Computed values

1. orthorhombic SrCaZnP$_2$ (Cmc2$_1$, No. 36), (001) in-plane biaxial strain of -3%, no out-of-plane cell relaxation: HSE06 theoretical E$_g$ (direct) 1.896 eV, energy difference ΔE with respect to the unstrained lattice 22.19 meV per atom, direction-averaged in-plane stress σ$_{ip}$ (positive for tension) -5.297 GPa
2. tetragonal Cu$_2$MnHfS$_4$ (I-42m, No. 121), biaxial ε$_∥$ = +1%, (010) plane: PBEsol+DMFT largest lasting magnetic moment of any d shell in the paramagnetic regime 4.766 μB, largest instantaneous d-shell magnetic moment 4.792 μB
3. orthorhombic In$_6$NSb$_5$ (Pmmm, No. 47): PET-OMat-S (machine-learned potential) volume per atom 26 Å3/atom
4. orthorhombic Mo$_3$VS$_8$ (Pmm2, No. 25): HSE12s theoretical bandgap energy 0.0 eV
5. double perovskite NaLa$_2$TaO$_6$, biaxial ε$_∥$ = -0.5%, (001) plane: HSE06 cell length a 5.653 Å, cell parameter along the b axis 5.942 Å, c-axis length 9.935 Å, D$_{calc}$ 6.927 g/cm³, average nearest-neighbor distance ⟨d$_{NN}$⟩ 2.092 Å, minimum first-shell distance around O 1.975 Å
6. rhombohedral CrGaF$_6$ (R-3, No. 148): PBEsol magnetic moment 0.4 Bohr magnetons per atom
7. L12 PdCu3 (Pm-3m), -0.75% uniaxial strain along [110]: r2SCAN energy difference ΔE with respect to the unstrained lattice 0.389 meV per atom, axial stress under uniaxial loading (tensile positive) -1.269 GPa
8. trigonal W$_2$Mo$_2$CrN$_5$ (P3m1, No. 156), uniaxially strained by +1.5% along [0001]: PBEsol volume per atom 10 Å3/atom
9. CdI2-type silicon disulfide: PET-OMAD-S+D3(BJ) (machine-learned potential) volume per atom 17 Å3/atom [experiment: SiS2 (I-42d): volume 21.34 Å³/atom (diffraction)]
10. tetragonal CaCu$_2$Sn$_2$ (I4/mmm, No. 139): revTPSS theoretical bandgap energy 0.0 eV
11. tetragonal CoNi$_5$Cu$_4$ (P4/mmm, No. 123): PBEsol magnetic moment 0.3 Bohr magnetons per atom
12. monoclinic TiSnS$_2$Se$_2$ (Cm, No. 8): PBEsol+DMFT largest lasting magnetic moment of any d shell in the paramagnetic regime 0.036 μB, largest instantaneous d-shell magnetic moment 1.437 μB, ratio of the quasiparticle effective mass to the band mass 1.023